Computed values

Formula  Space group  Case  Functional  Remark  Result  observed
cubic AlCrNiTi  F4̄3m, No. 216  -  r²SCAN  -  largest spin moment on one atom 3.585 μB  -
monoclinic ordered Zn₀.₅Cd₀.₅S₀.₅Se₀.₅  Cm, No. 8  +1% (001) biaxial strain  r²SCAN  -  lowest optical phonon at the zone centre (negative if imaginary) 42.51 cm⁻¹; mean electronic relative permittivity 5.892; long-wavelength refractive index (mean over directions) 2.427  -
Ga2AsSb  P-4m2  +0.75% biaxial strain in the (001) plane  PET-OMAD-S+D3(BJ) (machine-learned potential)  -  volume 24.8 Å³/atom  -
tetragonal AgAl₅NbTi  P4/mmm, No. 123  -  vdW-DF-C09  -  density of states within about 0.2 eV of the Fermi level 0.760 states/eV per atom  -
tetragonal BaBr₂F₂Pb  P4mm, No. 99  -  GGA-PBEsol  -  elastic constant C33 58.32 GPa; elastic constant C44 13.96 GPa; Poisson's ratio (Hill average) 0.347; longitudinal speed of sound in a polycrystal 3.269 km/s; transverse speed of sound in a polycrystal 1.582 km/s; elastic Debye temperature 186.3 K  -
L12 MnNi3  Pm-3m  -2% uniaxial strain along [001]  GGA-PBEsol  -  lowest optical phonon at the zone centre (negative if imaginary) 214.8 cm⁻¹  -
rhombohedral Cl₆GeK₂Zn  R3, No. 146  +3% (101̄0) biaxial strain  GGA-PBEsol  -  volume 31.9 Å³/atom  -
tetragonal AsGa₂InP₂  I4̄m2, No. 119  -  PET-OMat-S (machine-learned potential)  -  volume 23.6 Å³/atom  -
orthorhombic Si₄TiW  F222, No. 22  -  r2SCAN+SOC  -  density of states within about 0.2 eV of the Fermi level 0.278 states/eV per atom  -
Ga6PSb5  Pmm2  -  PET-OMat-S (machine-learned potential)  -  elastic Debye temperature 261.4 K  -
orthorhombic Ca₄MgSTe₄  Immm, No. 71  -  MS-PBEl  -  energy of formation -1.59 eV/atom  -
orthorhombic Al₄As₃N  Amm2, No. 38  +0.5% (001) biaxial strain  GGA-PBEsol  doubtful: the average over energy may be far from the value at the Fermi level itself, and can even change the other way  density of states within about 0.2 eV of the Fermi level 0.136 states/eV per atom  -
tetragonal ordered K₀.₅Na₀.₅LiTe  P4mm, No. 99  -  r²SCAN  -  mean electron mass 0.28 m_e  -
tetragonal In₂MgTe₄  I4̄2m, No. 121  -  r2SCAN+D3(BJ)  doubtful: it includes the strain energy of another functional's geometry  energy of formation -0.61 eV/atom  -
monoclinic AcLaNa₂Se₄  P2/m, No. 10  -  SevenNet-0 (machine-learned potential)  -  shear modulus (Hill average) 15.71 GPa; Young's modulus (Hill average) 40.36 GPa; Poisson's ratio (Hill average) 0.285; longitudinal speed of sound in a polycrystal 3.228 km/s; transverse speed of sound in a polycrystal 1.770 km/s; elastic Debye temperature 188.8 K  -
NaBaLaI6  P3  -  HSE  -  energy of formation -1.82 eV/atom  -
tetragonal C₄Ca₃Fe₄La  I4mm, No. 107  -  optB88-vdW  -  density of states within about 0.4 eV of the Fermi level 0.768 states/eV per atom  -
orthorhombic CuO₃Sr₂  Immm, No. 71  biaxially strained by +2% in the (010) plane, cell otherwise fixed  PET-OMAD-S (machine-learned potential)  -  lowest optical phonon at the zone centre (negative if imaginary) 110.0 cm⁻¹  -
post-aragonite CO₃Sr  -  -  r²SCAN  doubtful  mean electron mass 2.56 m_e  -
SrH4O2BrCl  Cm  -  MACE-MPA-0 (machine-learned potential)  doubtful: it relaxed to a cell whose proportions differ from the given one's by over 8%; without LO-TO splitting  top optical phonon 3481 cm-1  -
cubic ordered MgTe₀.₂₅Se₀.₇₅  P4̄3m, No. 215  -  GGA-PBEsol  -  birefringence (extraordinary less ordinary index) 0.000  -
trigonal CdP₂  P3̄m1, No. 164  -  MS2  -  calculated band gap 0.00 eV  CdP2 (P43212): band gap = 2.06 eV (single crystal, 300 K)
Ag2LuGaSe4  I-4  -  GGA-PBEsol  -  lowest optical phonon at the zone centre (negative if imaginary) 18.81 cm⁻¹  -
trigonal Al₂BP₃  P3m1, No. 156  +2% strain applied along the [0001] axis  WC  -  energy relative to the unstrained cell 4.538 meV/atom; uniaxial stress, positive in tension 4.156 GPa  -
tetragonal Bi₃GaHf₂  P4̄m2, No. 115  -  r²SCAN  -  lattice constant a 4.047 Å; lattice constant c 8.830 Å; density 12.10 g/cm³; mean distance to the nearest neighbour 2.988 Å  -
hexagonal CaGeMg  P6₃mc, No. 186  -  HSE  doubtful: it includes the strain energy of another functional's geometry  energy of formation -0.53 eV/atom  -
rhombohedral ordered Mg₀.₅Cd₀.₅SnO₃  R3, No. 146  -  MACE-MPA-0 (machine-learned potential)  -  energy of formation -1.89 eV/atom  -
triclinic ordered LiAl₀.₅Ga₀.₅S₁.₅Se₀.₅  P1, No. 1  -  PET-OMat-S+D3(BJ) (machine-learned potential)  -  volume 20.1 Å³/atom  -
tetragonal ScSnSr  P4/nmm, No. 129  -  r²SCAN  -  volume 31.6 Å³/atom  -
monoclinic B₂O₄SSeY₂  Cm, No. 8  -  GGA-PBEsol  -  bulk modulus 60 GPa  -
AlB2-type B₂Ti  -  -  r²SCAN  -  density of states within about 0.2 eV of the Fermi level 0.130 states/eV per atom  -
orthorhombic AgAu₃SbSn  Pmm2, No. 25  -  GGA-PBEsol  -  calculated band gap 0.00 eV  -